In$_{2}$GaYN$_{4}$ (Pm, no. 6) by rSCAN → volume 15.0 Å³/atom
ReSeTe (P$\bar{6}$m2, no. 187) by r2SCAN+rVV10 (remark: doubtful: it includes the strain energy of another functional's geometry) → formation energy 0.05 eV/atom
cadmium difluoride (P4$_{2}$/mnm, no. 136) by DFT-PBEsol → electron effective mass 0.42 m_e [experiment: CdF2 (Fm-3m): electron mass = 0.4 m_e]
Si$_{2}$CGe (R3m, no. 160) by DFT-PBEsol → volume 16.0 Å³/atom
Al$_{2}$BN$_{3}$ (P3m1, no. 156) by DFT-r2SCAN → electron effective mass 0.65 m_e
RbCuMnS$_{2}$ (I$\bar{4}$m2, no. 119), biaxially strained by -4.5% in the (001) plane, cell otherwise fixed by mBJ → magnetic moment 1.00 μB/atom
AsSbSe$_{2}$Te (R3m, no. 160) by MS2 → electron effective mass 0.18 m_e
ScB$_{3}$N$_{4}$ (Pm, no. 6) by GFN1-xTB (tight binding) → calculated smallest direct gap 0.491 eV
Pd5ZnSe (P4/mmm), on the lattice of Pd5CdSe by DFT-PBEsol → lowest optical phonon at the zone centre (negative if imaginary) 79.06 cm⁻¹
SrAg2Si2 (I4/mmm), at 2 GPa by DFT-PBE → lattice constant a 4.374 Å, lattice constant c 10.45 Å, density 5.971 g/cm³, mean distance to the nearest neighbour 2.641 Å, shortest distance from Ag to its first shell of neighbours 2.624 Å, longest distance from Ag to its first shell of neighbours 2.624 Å [experiment: SrAg2Si2 (I4/mmm) at ambient pressure: a = 4.383, c = 10.464 Å (X-ray powder diffraction); SrAg2Si2 (ThCr2Si2 type, I4/mmm) at ambient pressure: density = 5.94 g/cm³ (X-ray density, X-ray diffraction)]
YFeCo3C (P6/mmm) by DFT-PBE → largest spin moment on one atom 2.690 μB
LiFeAs (P4/nmm), +0.5% uniaxial strain along [001] by PET-OMat-S (machine-learned potential) → energy relative to the unstrained cell 0.118 meV/atom, uniaxial stress, positive in tension 0.393 GPa
SnGe$_{6}$C (P3m1, no. 156), uniaxially strained by +1% along [0001] by DFT-PBEsol → volume 21.3 Å³/atom
WMoS$_{2}$Se$_{2}$ (P3m1, no. 156), 0.5 GPa by GFN1-xTB (tight binding) → hole mass (harmonic mean over directions) 0.648 m_e
Pt$_{3}$Ge$_{3}$BC (Amm2, no. 38) by DFT-PBE → formation energy 0.38 eV/atom
CsGeI3 (R3m) by WC → calculated band gap 0.91 eV [experiment: band gap = 1.53 eV]
RuAl$_{2}$ (I4/mmm, no. 139), 20 GPa by DFT (LDA) (remark: without LO-TO splitting) → highest zone-center phonon 507 cm-1
La$_{2}$PbSnO$_{6}$ (R$\bar{3}$, no. 148) by MACE-MPA-0+D3(BJ) (machine-learned potential) → lowest optical phonon at the zone centre (negative if imaginary) 71.80 cm⁻¹
ordered NbAs$_{0.5}$P$_{0.5}$ (Imm2, no. 44), (001) in-plane biaxial strain of -2.25% by WC → density of states within about 0.2 eV of the Fermi level 0.201 states/eV per atom
AuZr2 (I4/mmm), on the lattice of CuZr2 by DFT-r2SCAN → mean Fermi velocity 4.915 10⁵ m/s
VWS4 (P-6m2) by MS2 → density of states within about 0.2 eV of the Fermi level 0.149 states/eV per atom, spin polarisation near the Fermi level -56.16 %, largest spin moment on one atom 0.850 μB
NbTi$_{2}$C$_{2}$Si (P$\bar{6}$m2, no. 187) by DFT-r2SCAN → volume 12.3 Å³/atom
GePb$_{3}$C$_{3}$Sn (Pm, no. 6) by DFT-PBEsol → volume 20.7 Å³/atom
Li$_{2}$TaNbO$_{6}$ (R$\bar{3}$, no. 148), (0001) in-plane biaxial strain of -2% by PBE0@PBE → calculated smallest direct gap 5.694 eV
B2 VFe, biaxially strained by -1.5% in the (001) plane, cell otherwise fixed by revPBE → density of states within about 0.2 eV of the Fermi level 1.225 states/eV per atom, mean Fermi velocity 2.954 10⁵ m/s, spin polarisation near the Fermi level 60.00 %, largest spin moment on one atom 1.201 μB, energy relative to the unstrained cell 7.402 meV/atom, mean in-plane stress, positive in tension -6.039 GPa [experiment: unstrained VFe (Pm-3m): ordered moment = 0.91 μB (for Fe, ordered alloy, average Fe moment)]
triiron aluminide (Fm$\bar{3}$m, no. 225), 10 GPa by DFT-r2SCAN → calculated band gap 0.00 eV [experiment: Fe3Al (Fm-3m) at ambient pressure: band gap = 0 eV (metallic, no gap)]
W$_{4}$HfCN$_{4}$ (R3m, no. 160) by DFT-PBEsol → density 15.76 g/cm³, mean distance to the nearest neighbour 2.151 Å, lattice constant a 3.100 Å, mean distance from the W site to its 6 nearest neighbours 2.174 Å
antiperovskite Mn$_{3}$PdN by PET-OMat-S (machine-learned potential) (remark: not the ground state) → shear modulus (Hill average) 40.49 GPa, Young's modulus (Hill average) 111.9 GPa, elastic constant C11 211.1 GPa, elastic constant C12 131.1 GPa, elastic constant C44 40.80 GPa, Poisson's ratio (Hill average) 0.382
TiNb2MoCo8 (P-4m2), +1% biaxial strain in the (100) plane by DFT-PBE → lattice constant c 6.744 Å, density 8.824 g/cm³, mean distance to the nearest neighbour 2.483 Å, shortest distance from Nb to its first shell of neighbours 2.733 Å, longest distance from Nb to its first shell of neighbours 2.951 Å, strain normal to the (100) plane -0.751 %
Ba$_{4}$BiSb (I4mm, no. 107) by DFT (LDA) → density of states within about 0.2 eV of the Fermi level 0.674 states/eV per atom
Mo3SnS4Se4 (Pmm2), -2.25% biaxial strain in the (010) plane by PBE+D3(BJ) → longest distance from Se to its first shell of neighbours 2.702 Å, strain normal to the (010) plane 1.656 %
MgCd$_{4}$Zn$_{3}$O$_{8}$ (Pm, no. 6), uniaxially strained by -2.4% along [001] by DFT-PBEsol → calculated band gap 0.25 eV